{"compound": "cubic Laves phase HfFe2", "system": "neutral antisite Hf on the Fe sublattice, supercell of 24 atoms", "method": "DFT-r2SCAN", "density of states within about 0.4 eV of the Fermi level [states/eV per atom]": 0.522, "spin polarisation near the Fermi level [%]": 2.49, "net spin moment of the cell [μB]": 25.9, "largest spin moment on one atom [μB]": 2.405}
{"compound": "Si3As2P", "system": "sheet", "method": "DFT-HSE06", "electron affinity [eV]": 3.6}
{"compound": "CSi7", "space_group": "#160", "system": "H at the C position, 1 in every 4 substituted", "method": "DFT-PBEsol", "remark": "doubtful: the average over energy may be far from the value at the Fermi level itself, and can even change the other way", "density of states within about 0.4 eV of the Fermi level [states/eV per atom]": 0.083}
{"compound": "Mo", "system": "(001) film, about 11 Å thick, with Ta for the outermost Mo", "method": "DFT (LDA)", "work function [eV]": 4.3}
{"compound": "TaTe2", "space_group": "P63/mmc", "system": "sheet, 3 layers", "method": "PBE+D3(BJ)", "cleavage energy [J/m2]": 0.7}
{"compound": "Cd2Zn4Se3Te3", "space_group": "#156", "system": "Al at the Cd position (site 2 of 2), with 25% aluminum", "method": "DFT-r2SCAN", "lattice constant a [Å]": 4.280, "lattice constant c [Å]": 20.76, "mean distance from the doped site to its 4 nearest neighbours [Å]": 2.514, "change in volume per atom [%]": -0.953}
{"compound": "(10-10)-oriented NaHg2 surface", "space_group": "#191", "system": "slab thickness = 9.0 Å", "method": "DFT-PBE", "density of states within about 0.2 eV of the Fermi level [states/eV per atom]": 0.353}
{"compound": "ZrSeS2", "space_group": "#6", "system": "sheet, 1L", "method": "r2SCAN+D3(BJ)", "mean distance to the nearest neighbour [Å]": 2.390, "height between the outermost atoms [Å]": 6.191, "lattice constant a [Å]": 3.679, "lattice constant b [Å]": 5.249}
{"compound": "(100)-oriented Ag2InGaSe4 surface", "space_group": "#82", "system": "slab thickness = 15.0 Å", "method": "PBE+D3", "calculated smallest direct gap [eV]": 0.519, "measured": "bulk AgGa0.5In0.5Se2 (alloy, I-42d): band gap 1.4 eV (optical transmission edge)"}
{"compound": "MgMnO2", "space_group": "#12", "method": "LDA+U", "largest spin moment on one atom [μB]": 4.591}
{"compound": "LiAlO2", "space_group": "P41212", "system": "(001) surface, 9.4 Å film", "method": "DFT-PBE", "ionization energy [eV]": 6.3}
{"compound": "SnSi2Ge3", "space_group": "#119", "method": "SevenNet-0 (machine-learned potential)", "volume [Å³/atom]": 24}
{"compound": "(0001)-oriented Ni2Ga3 surface", "space_group": "#164", "system": "slab thickness = 14.8 Å", "method": "rSCAN", "density of states within about 0.2 eV of the Fermi level [states/eV per atom]": 0.251}
{"compound": "Ta5Ge3", "space_group": "#69", "system": "neutral Ta vacancy (4-fold site), supercell of 32 atoms", "method": "DFT-PBE", "density of states within about 0.4 eV of the Fermi level [states/eV per atom]": 0.393}
{"compound": "NaLi3Nb4O12", "space_group": "#5", "method": "DFT-r2SCAN", "formation energy [eV/atom]": -2.7}
{"compound": "NaLiAl2S4", "space_group": "#156", "method": "PBE+D3", "remark": "doubtful: it includes the strain energy of another functional's geometry", "formation energy [eV/atom]": -1.2}
{"compound": "(11-20)-oriented NbSiC2 surface", "space_group": "#160", "system": "slab thickness = 8.0 Å", "method": "DFT (LDA)", "work function [eV]": 4.3}
{"compound": "NaFeO2", "space_group": "#12", "system": "Co at the Fe position, 1 in every 8 substituted", "method": "DFT-r2SCAN", "remark": "doubtful: it includes the strain energy of another functional's geometry", "substitution energy [eV]": 1.4}
{"compound": "Sn4S6TeSe", "space_group": "#8", "method": "PBE+D3", "mean electron effective mass [m_e]": 0.37}
{"compound": "Ag2NiSn", "space_group": "Pmn21", "system": "(100) surface, 4.6 Å film", "method": "DFT-PBEsol", "surface energy [J/m2]": 0.9}
{"compound": "TiMoSi2", "space_group": "Imm2", "system": "(100) surface, 9.2 Å film", "method": "DFT-PBEsol", "work function [eV]": 3.9}
{"compound": "wulfenite (PbMoO4)", "space_group": "I41/a", "method": "DFT-r2SCAN", "mean electron effective mass [m_e]": 1.03}
{"compound": "Cd2Zn2SiGeS8", "space_group": "C2/m", "method": "DFT-PBE", "density [g/cm³]": 4.148, "mean distance to the nearest neighbour [Å]": 2.397, "lattice constant a [Å]": 12.84, "lattice constant b [Å]": 7.360, "lattice constant c [Å]": 7.362, "β of the conventional cell [°]": 124.9}
{"compound": "SiO2", "space_group": "C2", "system": "Ga substituting for Si (site 3 of 4), 12.5% Ga", "method": "DFT-PBE", "lattice constant a [Å]": 7.739, "lattice constant b [Å]": 12.10, "lattice constant c [Å]": 4.973, "mean distance from the doped site to its 4 nearest neighbours [Å]": 1.844, "change in volume per atom [%]": 2.310}
{"compound": "WVN2", "space_group": "#194", "system": "neutral B interstitial defect, supercell of 32 atoms", "method": "DFT-PBEsol", "density of states within about 0.4 eV of the Fermi level [states/eV per atom]": 0.317}
{"compound": "ordered HfSe0.75S1.25", "space_group": "#8", "method": "PBE+D3(BJ)", "lattice constant a [Å]": 12.63, "lattice constant b [Å]": 7.295, "lattice constant c [Å]": 5.924, "density [g/cm³]": 6.762, "mean distance to the nearest neighbour [Å]": 2.570, "β of the conventional cell [°]": 90.64}
{"compound": "In2GaP3", "space_group": "#36", "method": "DFT-PBE", "density [g/cm³]": 4.448, "mean distance to the nearest neighbour [Å]": 2.450, "lattice constant a [Å]": 12.29, "lattice constant b [Å]": 7.095, "lattice constant c [Å]": 6.720, "mean distance from Ga to its 4 nearest neighbours [Å]": 2.394}
{"compound": "ordered Sn0.125Ge0.625Si0.25", "space_group": "#156", "system": "Sb at the Sn position, 1 in every 4 substituted", "method": "DFT-PBE", "remark": "doubtful", "density of states within about 0.4 eV of the Fermi level [states/eV per atom]": 0.128}
{"compound": "GaAsP2", "space_group": "Cm", "system": "sheet, 1 layer", "method": "PBE+D3(BJ)", "remark": "doubtful", "electron affinity [eV]": 5.2}
{"compound": "HgTe", "system": "(110) film, approx. thickness 12 Å, S instead of the outermost Te", "method": "DFT-PBE", "remark": "doubtful: the gap is so narrow that the bands may be crossed or inverted", "calculated band gap [eV]": 0.1}
{"compound": "Hf2TaNbWC5", "space_group": "#8", "method": "WC", "density of states within about 0.4 eV of the Fermi level [states/eV per atom]": 0.316}
{"compound": "ordered InTe0.5Se0.5", "space_group": "#160", "system": "sheet, 3 monolayers", "method": "PBE+D3", "remark": "doubtful", "ionization energy [eV]": 4.3}